Formula  Symmetry  System  Theory  Result  observed
Cu3VSeS3  R3m  under biaxial strain of +1.5% in the (0001) plane  r²SCAN  lattice constant a 7.866 Å; lattice constant c 9.108 Å; density 4.254 g/cm³; mean distance to the nearest neighbour 2.247 Å; shortest distance from Cu to its first shell of neighbours 2.272 Å; longest distance from Cu to its first shell of neighbours 2.752 Å  -
Ba2InSbSe5  Cmc21  +1.5% biaxial strain in the (001) plane  LDA  lattice constant a 4.321 Å; lattice constant b 19.04 Å; lattice constant c 12.67 Å; density 5.774 g/cm³; mean distance to the nearest neighbour 2.769 Å; shortest distance from Ba to its first shell of neighbours 3.235 Å  Ba2InSbSe5 (Cmc21): a = 4.305, b = 18.968, c = 13.034 Å (153 K, X-ray diffraction, on the paper's own axes); unstrained Ba2InSbSe5 (orthorhombic): density = 5.65 g/cm³ (153 K, calculated from X-ray cell)
LaCu2  P6/mmm  -  GGA-PBEsol  lattice constant a 4.280 Å; lattice constant c 3.743 Å; density 7.440 g/cm³; mean distance to the nearest neighbour 2.680 Å  a = 4.346, c = 3.82 Å (300 K, powder X-ray diffraction)
Ba2HfPbO6  P4/mmm  under biaxial strain of +2% in the (001) plane  GGA-PBE  lattice constant a 4.357 Å; lattice constant c 8.435 Å; density 7.845 g/cm³; mean distance to the nearest neighbour 2.306 Å; shortest distance from Ba to its first shell of neighbours 3.018 Å; longest distance from Ba to its first shell of neighbours 3.081 Å  -
Ge5SSeTe3  Cm  -  GGA-PBE  lattice constant a 7.523 Å; lattice constant b 4.100 Å; lattice constant c 16.77 Å; density 5.539 g/cm³; mean distance to the nearest neighbour 2.688 Å; β of the conventional cell 96.54 °  -
ordered Sn0.5Si0.5O2  Cmmm  uniaxial [001] strain of +0.5%  GGA-PBE  lattice constant a 6.314 Å; lattice constant b 6.500 Å; lattice constant c 2.994 Å; density 5.697 g/cm³; mean distance to the nearest neighbour 1.855 Å; shortest distance from O to its first shell of neighbours 1.772 Å  -
GaAlAsBi  I212121  -2% biaxial strain in the (001) plane  r²SCAN  lattice constant a 5.897 Å; lattice constant b 5.902 Å; lattice constant c 12.15 Å; density 5.977 g/cm³; mean distance to the nearest neighbour 2.525 Å; shortest distance from Al to its first shell of neighbours 2.463 Å  -
CdZn2Te3  P3m1  -1% uniaxial strain along [1-100]  GGA-PBE  lattice constant a 4.437 Å; lattice constant c 11.02 Å; density 5.493 g/cm³; mean distance to the nearest neighbour 2.700 Å; shortest distance from Cd to its first shell of neighbours 2.806 Å; longest distance from Cd to its first shell of neighbours 2.846 Å  -
Li3V8ZnO16  P-4m2  -  PBE+U  lattice constant a 5.906 Å; lattice constant c 8.640 Å  -
Co4HfNbSi4  Cmmm  under biaxial strain of +1.6% in the (010) plane  GGA-PBE  lattice constant a 5.294 Å; lattice constant b 9.588 Å; lattice constant c 5.295 Å; density 7.655 g/cm³; mean distance to the nearest neighbour 2.372 Å; shortest distance from Hf to its first shell of neighbours 2.889 Å  -
K2Ti6V2O17  C2/m  -  PBE+U  lattice constant a 15.88 Å; lattice constant b 3.831 Å; lattice constant c 12.12 Å; β of the conventional cell 97.30 °  -
HfTaGeO6  Imm2  at 10 GPa  r²SCAN  lattice constant a 3.480 Å; lattice constant b 4.920 Å; lattice constant c 10.33 Å; density 9.913 g/cm³; mean distance to the nearest neighbour 2.080 Å; shortest distance from O to its first shell of neighbours 2.037 Å  -